1. In2HfO5 (space group Cmcm), (001) surface, 10.7 Å film: HISS+SOC computed band gap 4.4 eV
2. EuRhAl4SiGe (space group I4/mmm): GGA-PBEsol volume 18 Å3/atom
3. (1 0 0)-oriented BaGa2Al4 surface (space group Cmmm), slab thickness = 9.0 Å: MACE-MPA-0 (machine-learned potential) surface energy per unit area 0.6 J m⁻²
4. (0 1 0)-oriented Zn2Ga3Al3 surface (space group Immm), slab thickness = 9.9 Å: r2SCAN meta-GGA electron work function 4.5 eV
5. ScPt2Zn (space group P4/mmm), neutral Sc vacancy, 32-atom cell, from the pure elements: MACE-MPA-0 (machine-learned potential) formation enthalpy 3.8 eV
6. SrPt4B (space group P6/mmm), neutral Pt vacancy (6-fold site), 36-atom host supercell: HSE12s density of electronic states g(E) within roughly 0.4 eV on either side of the Fermi level 0.364 states/eV per atom
7. Pt8Ag (space group I4/mmm): PET-OMAD-S (machine-learned potential) (remark: without LO-TO splitting) highest optical phonon frequency at Γ 186 cm⁻¹
8. Sc5NO5 (space group C2/m), neutral O vacancy (site 3 of 3), 33-atom cell: r2SCAN meta-GGA density of electronic states g(E) within roughly 0.4 eV on either side of the Fermi level 0.263 states/eV per atom
9. TiIr2 (space group Pnma): GGA-PBEsol density of electronic states g(E) within roughly 0.4 eV on either side of the Fermi level 0.640 states/eV per atom
10. BaCaPb (space group P4/nmm), (101) surface, 4.4 Å film: HSE06 hybrid DFT computed E_g (direct) 0.458 eV
11. (3 1 1)-oriented Cu3Ge surface (space group Pm-3m), slab thickness = 6.6 Å: GGA-PBEsol electron work function 4.6 eV [experiment: Cu3Ge (ε1 (orthorhombic), Pmmn): work function = 4.47 eV (film, epitaxial on c-plane sapphire, twinned, average over surface, KPFM)]
12. AlTaC2 (space group P3m1), substitutional Ga on the Al site, 1 of 9 replaced: OFR2 (remark: doubtful: it includes the strain energy of another functional's geometry) substitutional energy 1.5 eV
13. L12 TaCo3 (space group Pm-3m): r2SCAN+SOC density of electronic states g(E) within roughly 0.4 eV on either side of the Fermi level 0.803 states/eV per atom
14. Ta (space group Im-3m), Y substitutional, x_Y = 3.12%: r2SCAN meta-GGA density of electronic states g(E) within roughly 0.4 eV on either side of the Fermi level 1.260 states/eV per atom
15. (0 1 0)-oriented Ca5ZnO6 surface (space group C2/m), slab thickness = 5.0 Å: HISS E_vac − E_VBM 4.0 eV
16. Mn2FeCoAl2 (space group P4mm): N12 density of electronic states g(E) within roughly 0.4 eV on either side of the Fermi level 0.816 states/eV per atom, spin polarization near E_F -7.65 %, largest single-site spin moment (m_max) 2.041 μB, mixing energy relative to MnFeAl and MnCoAl in the P4/nmm structure -14.26 meV per atom
17. MnFe5PdNi3 (space group P4mm), Mo substituting for Fe (site 2 of 5), 20% Mo: OFR2 density of electronic states g(E) within roughly 0.4 eV on either side of the Fermi level 0.838 states/eV per atom, spin polarization near E_F -30.92 %, total magnetic moment per cell 16.53 μB, largest single-site spin moment (m_max) 3.386 μB
18. Y4Co4Ga (space group C2/m), (010) surface, 6.0 Å film: HISS total magnetic moment per atom 0.5 μB/atom
19. 2H-NbSe2 (space group P63/mmc), W substituting for Nb, 1 in 8: rVV10 density of electronic states g(E) within roughly 0.4 eV on either side of the Fermi level 0.691 states/eV per atom
20. Co2Pd2Ni (space group R3m): PET-OMat-S (machine-learned potential) heat of formation 0.1 eV per atom
21. Li4SSe (space group P4/mmm), (101) surface, 6.7 Å film: HSE06 hybrid DFT computed E_g (direct) 4.097 eV
22. Ta4W3Mo4 (space group C2/m): GGA-PBEsol (remark: without LO-TO splitting) highest optical phonon frequency at Γ 236 cm⁻¹
23. NbW2 (space group P-3m1): MS-B86bl computed band gap 0.0 eV
24. (1 1 0)-oriented Y4NbN5 surface (space group I4), slab thickness = 10.6 Å: HSE12s+SOC computed band gap 0.0 eV
25. Hf2TiS2Se4, 2D sheet: r2SCAN meta-GGA computed largest spacing between adjacent energy levels near the Fermi level 0.488 eV, computed energy gap between occupied and unoccupied states 0.488 eV
26. ScAsS (space group P4/nmm), neutral S-on-As antisite defect, 48-atom host supercell, chemical potentials taken from the elemental phases: SevenNet-0 (machine-learned potential) formation enthalpy -0.3 eV
27. chalcopyrite CdSnAs2 (space group I-42d): r2SCAN0 (remark: doubtful) computed largest spacing between adjacent energy levels near the Fermi level 0.895 eV, computed energy gap between occupied and unoccupied states 0.895 eV [experiment: band gap = 0.26 eV]
28. In2Se, (001) film, about 9 Å thick, with Ag for the outermost In: WC density of electronic states g(E) within roughly 0.2 eV on either side of the Fermi level 0.448 states/eV per atom
29. Y2CuSe (space group R-3m), neutral Cu-on-Y antisite defect, 28-atom host supercell: DFT-LDA density of electronic states g(E) within roughly 0.4 eV on either side of the Fermi level 0.729 states/eV per atom
30. (0 0 1)-oriented VMo2 surface (space group I4/mmm), slab thickness = 18.4 Å: PET-OMat-S (machine-learned potential) surface energy per unit area 3.4 J m⁻²
31. (1 1 0)-oriented ZrAuGa surface (space group Pnma), slab thickness = 3.4 Å: r2SCAN meta-GGA electron work function 4.1 eV
32. TaNb5As2P4 (space group P1), neutral As-on-Nb antisite defect (site 3 of 5), 48-atom host supercell: r2SCAN+SOC computed energy gap between occupied and unoccupied states 0.000 eV